First-principles data

Formula & Space group & System & Theory & Remark & Result & measured \\
\hline
C54 TiSi2 & Fddd & (110) surface, 8.2 Å film & PBE & doubtful: it includes the strain energy of another functional's geometry & specific surface energy 2.20 J m⁻² & - \\
titanium silicide (TiSi) & Cmmm & (100) slab, thickness t = 3.6 Å & LDA & doubtful & density of states within about 0.2 eV of the Fermi energy 1.003 states/eV per atom & - \\
Mg3ZnO4 & I4/mmm & - & MACE-MPA-0 (machine-learned potential) & - & formation energy per atom -2.49 eV/atom & - \\
monoclinic HfO$_{2}$(010) surface & P2$_{1}$/c & thickness t = 10.3 Å & HSE06@PBE & - & theoretical direct gap E$_{g}$,dir 3.228 eV & bulk HfO2 (monoclinic, P21/c): smallest direct gap = 5.61 eV (powder, 300 K, diffuse reflectance) \\
Sn$_{4}$SSe$_{7}$ & Pm & - & r2SCAN+D3(BJ) & - & theoretical largest energy gap near the Fermi level 0.995 eV; theoretical energy of the lowest unoccupied state relative to the highest occupied state 0.995 eV & - \\
In6TeSe3S2 & - & I substituting for S in a sheet, 1 in 6 & PBEsol & doubtful & substitution energy E$_{sub}$ 1.08 eV & - \\
Cd$_{2}$SSe & R3m & V$_{\mathrm{Cd}}^{0}$ (next to 3 S and 1 Se), 28-atom supercell, referenced to the pure elements & PET-OMat-S (machine-learned potential) & - & ΔE$_{f}$ 3.71 eV & - \\
Hf$_{3}$S$_{5}$Te & R3 & two-dimensional (2D) nanosheet, 2L & HSE06@PBE & - & theoretical bandgap energy 1.48 eV & - \\
yttrium aluminum oxide (YAlO$_{3}$) & - & (11$\bar{2}$0)-oriented film, ≈8-Å-thick layer with the outermost O substituted by Se, indices in the ordered crystal's lattice basis & BLYP & - & valence band maximum below the vacuum level 6.71 eV & - \\
Sc2H3F3 & R32 & S substituting for F, 1 in 12 & PBE & - & mean dopant–neighbour distance over the 2 closest atoms 2.183 Å; change in cell volume per atom -9.836 % & - \\
3R-MoS2 & R3m & sheet, 3 layers & PET-OMat-S+D3(BJ) (machine-learned potential) & - & cleavage energy 0.50 J m⁻² & - \\
W$_{5}$Mo$_{3}$ intermetallic & C2/m & - & MACE-MPA-0 (machine-learned potential) & - & K$_{0}$ 346 GPa & - \\
scandium gallium nitride (ScGaN$_{2}$) & P3m1 & (11$\bar{2}$0) slab, thickness t = 10.1 Å & r2SCAN & - & electron affinity 2.20 eV & - \\
rubidium lutetium selenide (RbLuSe$_{2}$) & R$\bar{3}$m & - & PBE & - & lattice parameter a 4.165 Å; cell parameter along the c axis 23.93 Å & a = 4.129, c = 23.614 Å (153 K, diffraction) \\
BiSbTe$_{3}$ & R3m & two-dimensional (2D) nanosheet, 2L & LDA & - & electron affinity 4.65 eV & - \\
HfZr intermetallic & - & (11$\bar{2}$0)-oriented film, roughly 10 Å in thickness, outermost Hf sites occupied by Ga & AM05 & - & density of states within about 0.2 eV of the Fermi energy 1.264 states/eV per atom & - \\